Calculated properties

Compound  Symmetry  Theory  Cell volume per atom [A^3/atom]  experiment
MgCdBe₂Te₄  No. 7  r2SCAN  28.0  -
CsPd₆S₂  No. 147  r2SCAN  22.0  -
Re3Al2Si4  C2/m  PBEsol  13.2  -
rhodium  No. 38  PBEsol  13.9  Rh (Fm-3m): volume = 13.75 Å³/atom (diffraction)
BC₉N₂  No. 8  r²SCAN+U+rVV10  9.1  -
Sr2Cu(AsO4)2  C2/m  r²SCAN+U  15.4  -
FrRbS  No. 189  rev-vdW-DF2  37.6  -
Al₂Si₂O₇  No. 15  r2SCAN  10.5  -